crystal	space group	system	method	remark	result	experiment
In4 Ni2 Y1	I4/mmm	-	r2SCAN+rVV10	-	average volume per atom 19 Å³/atom	-
La6Tl3In	Pmm2	-	HISS	doubtful: it relaxed to a cell whose proportions differ from the given one's by over 8%	average volume per atom 34 Å³/atom	-
ZnGa3N4	P-43m	-	PET-OMAD-S (machine-learned potential)	-	ΔH_f -0.3 eV per atom	-
Mg4 Pb1 Se1 Te4	I4/mmm	-	HSE06 hybrid DFT	-	calculated smallest valence-to-conduction band gap at the same k-point 1.391 eV	-
WMo2Se2Te4	P3m1	-2% biaxial strain in the (0001) plane	r2SCAN+rVV10	without LO-TO splitting	highest optical phonon frequency at Γ 301 cm^-1	-
B7 Bi3 P2 Sb2	R3m	-	r2SCAN meta-GGA	-	lowest ω_opt(Γ) (< 0 if imaginary) 42.36 cm^-1	-
Au1 Bi1 Pb1	F-43m	-	rev-vdW-DF2	-	density of states within about 0.2 eV of the Fermi energy 0.407 states/eV per atom; average Fermi velocity 8.133 10⁵ m/s	-
Hg1 I6 Rh1 Tl1	P312	-	DFT (PBEsol)	-	single-crystal elastic constant C13 12.22 GPa; single-crystal elastic constant C33 17.40 GPa; single-crystal elastic constant C44 7.76 GPa; polycrystalline Poisson's ratio ν (Hill average) 0.371; isotropic aggregate V_P 1.977 km/s; polycrystalline transverse sound velocity 0.895 km/s	-
C2 Cr2 Sr1	I4/mmm	-1% biaxial strain in the (001) plane	vdW-DF-cx	-	density of states within about 0.2 eV of the Fermi energy 0.910 states/eV per atom; spin polarisation near the Fermi level -1.99 %; maximum atom-resolved spin moment 0.382 μB; E_strain 1.115 meV atom⁻¹; average in-plane stress (tensile positive) -1.843 GPa	-
S1 Zn1	P6_3mc	+3% biaxial strain in the (0001) plane	r2SCAN meta-GGA	-	average volume per atom 20 Å³/atom	unstrained S1 Zn1 (16-layer polytype, P63mc): volume 19.78 Å³/atom (diffraction)
Mg3 O5 Sr2	Immm	+1.6% uniaxial strain along [001]	DFT (PBEsol)	-	E_strain 1.876 meV atom⁻¹; uniaxial stress (+ tensile, − compressive) 2.881 GPa	-
As3 In6 P2 Sb1	P3m1	-	PET-MAD-S 1.6 (machine-learned potential)	-	ΔH_f -0.3 eV per atom	-
Au1 Pt3 Ru2 V2	Fmmm	-	DFT-LDA	-	magnetic moment 0.1 μB per atom	-
1T-HfSe2	P-3m1	-1.5% uniaxial strain along [11-20]	r2SCAN+D3(BJ)	-	calculated smallest valence-to-conduction band gap at the same k-point 1.632 eV	unstrained HfSe2 (1T, P-3m1): smallest direct gap 2.02 eV (reflectivity)
CoNi2	I4/mmm	-	DFT (PBEsol)	-	K_0 236 GPa	-
O1 Zn1	-	-	r2SCAN meta-GGA	doubtful	c-axis phonon thermal conductivity κ_ph at T = 300 K 53.81 W/(m·K)	thermal conductivity 54 W/(m K) (single crystal, along c, 300 K)
F6 Rb1 Ta1	Fm-3m	+2% uniaxial strain along [111]	vdW-DF-C09	-	calculated smallest valence-to-conduction band gap at the same k-point 6.580 eV	-
Ag1 P1 Sr1	P-6m2	-	PET-OMAD-S (machine-learned potential)	-	K_0 59 GPa	-
Ca2 Cd1 Si1	Fm-3m	-	DFT (PBEsol)	-	elastic-constant Debye temperature T_D 316.2 K	-
Fe1 Mn1 Ni4 Pt2	C222	-	PET-OMat-S (machine-learned potential)	-	polycrystalline transverse sound velocity 2.681 km/s; elastic-constant Debye temperature T_D 371.5 K	-
Ca1 Cu5 Si1	P4/mmm	-	DFT (PBEsol)	-	lowest ω_opt(Γ) (< 0 if imaginary) -54.01 cm^-1	-
Ir4 Ni1	I4/m	-	r2SCAN meta-GGA	-	density of states within about 0.4 eV of the Fermi energy 1.132 states/eV per atom	-
Br1 Cd1 H1 O1	P6_3mc	+1.5% biaxial strain in the (0001) plane	r2SCAN meta-GGA	-	out-of-plane strain ε_⊥ for the (0001) orientation -1.932 %	-
Hf1 Pt1 Se6 Zr1	P3m1	+1% biaxial strain in the (0001) plane	rev-vdW-DF2	-	average volume per atom 25 Å³/atom	-